Computed values

When In4Ga3As3Sb4 [Cm] (at 4.5 GPa) is calculated with r2SCAN, the theoretical direct band gap is 0.445 eV.

When a two-dimensional (2D) nanosheet of ScGe2SbSe5 (+1.5% biaxial strain in its plane) is calculated with HSE06 (remark: doubtful), the ionization energy is 5.24 eV.

We ran PBE+D3(BJ) on AsScSeTe2 [#160] and found that its formation energy is -0.73 eV atom⁻¹.

When CdGeCS [Pmm2] (on the lattice of ZnGeCS) is calculated with PBEsol, the theoretical electronic band gap is 0.00 eV.

When Na3Li2Cl5 [C2/m] is calculated with r2SCAN (remark: doubtful: it includes the strain energy of another functional's geometry), the formation energy is -2.06 eV atom⁻¹.

We ran PBE on NbPCl [#187] (at 3 GPa) and found that its density of states within about 0.4 eV of the Fermi energy is 0.611 states/eV per atom.

We ran PET-MAD-S 1.6 (machine-learned potential) on Mg3ZnO4 [Pm-3m] (-1.2% uniaxial strain along [111]) and found that its volume is 9.3 Å³/atom.

When BVO4 [I-4] (+1.6% uniaxial strain along [110]) is calculated with PBEsol, the c is 7.253 Å, the ρ is 2.264 g/cm^3, the average nearest-neighbor distance ⟨dNN⟩ is 1.500 Å, the minimum distance from O to its nearest neighbors is 1.460 Å, the distance from O to its farthest first-shell neighbor is 1.460 Å and the average lateral strain is 0.260 %.

When Sc3InN4 [#47] is calculated with PBEsol, the cell length a is 3.200 Å, the b-axis length is 4.522 Å, the c is 6.364 Å, the ρ is 5.513 g/cm^3 and the average nearest-neighbor distance ⟨dNN⟩ is 2.235 Å.

When Ga2AlP3 [I-4m2] (+0.75% biaxial strain in the (001) plane) is calculated with PBEsol, the energy relative to the unstrained structure is 0.879 meV atom⁻¹ and the mean biaxial stress (tension positive) is 1.000 GPa.

When TiSiC2 [R3m] is calculated with revTPSS, the hole eff. mass (directional harmonic avg.) is 1.364 mₑ.

When Li2TaNbO6 [C2] is calculated with PBE0@PBE, the theoretical electronic band gap is 6.46 eV.

We ran LDA on SrAl2SnO6 [#121] and found that its formation energy is -2.85 eV atom⁻¹.

When Ga2PAs [#115] (+0.5% biaxial strain in the (100) plane) is calculated with PBEsol, the lowest optical phonon frequency at Γ (imaginary shown as negative) is 68.65 1/cm.

We ran LDA on ZrTi4Nb3N8 [#160] (at 20 GPa) and found that its theoretical electronic band gap is 0.00 eV.

When MoSeTe [#187] (+2.25% uniaxial strain along [1-100], other dimensions held) is calculated with PBE+D3(BJ), the energy relative to the unstrained structure is 4.927 meV atom⁻¹ and the uniaxial stress (tension positive) is 3.356 GPa.

We ran PBE on hcp Pd [#194] (-2% biaxial strain in the (10-10) plane) and found that its density of states within about 0.2 eV of the Fermi energy is 2.393 states/eV per atom, its energy relative to the unstrained structure is 6.908 meV atom⁻¹ and its mean biaxial stress (tension positive) is -3.571 GPa.

When GaAl [#39] is calculated with PBE, the volume is 20.0 Å³/atom.

We ran MACE-MPA-0 (machine-learned potential) on Ir2PdNiSi4 [#6] and found that its formation energy is -0.59 eV atom⁻¹.

We ran HSE06@PBE on defect chalcopyrite ZnIn2Te4 (-1.6% biaxial strain in the (001) plane) and found that its theoretical direct band gap is 1.421 eV. Experimentally, unstrained ZnIn2Te4 (I-4) has a smallest direct gap of 1.87 eV (reflectivity).

When FeCoNi2B2 [Fmm2] (-2.4% uniaxial strain along [010]) is calculated with PBEsol, the total magnetic moment per atom is 0.39 μB/atom.

When YInO3 [#155] is calculated with PBEsol, the volume is 13.6 Å³/atom. Experimentally, YInO3 (P63cm) has a volume of 13.86 Å³/atom (diffraction).

When WGeSi [#107] (+1% biaxial strain in the (001) plane) is calculated with PET-OMat-S (machine-learned potential), the energy relative to the unstrained structure is 3.773 meV atom⁻¹ and the mean biaxial stress (tension positive) is 4.034 GPa.

When WPBr [#187] (at 1 GPa) is calculated with LDA, the density of states within about 0.2 eV of the Fermi energy is 0.771 states/eV per atom.

We ran PBEsol on Ce2BiAlO6 [#123] and found that its spin polarisation in the vicinity of the Fermi level is 97.06 % and its largest local spin magnetic moment μ_spin is 1.092 μ_B.

When WS3 [#113] is calculated with LDA, the formation energy is -0.13 eV atom⁻¹.

We ran r2SCAN on rock-salt PbSe [#225] (-1% biaxial strain in the (001) plane) and found that its lowest optical phonon frequency at Γ (imaginary shown as negative) is 25.50 1/cm.

We ran PBE+D3(BJ) on Cu4Ga4S3Se5 [#156] and found that its formation energy is -0.24 eV atom⁻¹.

We ran PBEsol on AgZn [#221] (on the lattice of HfZn) and found that its C44 is 36.25 GPa and its Poisson's ratio νH in the Hill approximation is 0.379. Measurements on unstrained AgZn (Pm-3m) find a C44 of 54.8 GPa (ultrasonic pulse-echo data of Matsuo 1980).

When HfTiW2Si4 [#6] is calculated with r2SCAN, the ρ is 9.875 g/cm^3, the average nearest-neighbor distance ⟨dNN⟩ is 2.507 Å, the cell length a is 4.886 Å, the b-axis length is 3.948 Å, the c is 6.158 Å and the interaxial angle β in the conventional cell is 90.75 deg.

When CdZnO2 [#156] is calculated with LDA, the volume is 13.4 Å³/atom.

When wurtzite LiF [#186] (-2% biaxial strain in the (0001) plane) is calculated with GW (G0W0 from PBE), the theoretical electronic band gap is 12.23 eV. In experiments on unstrained LiF (Fm-3m), the band gap is 13.7 eV (single crystal, optical absorption).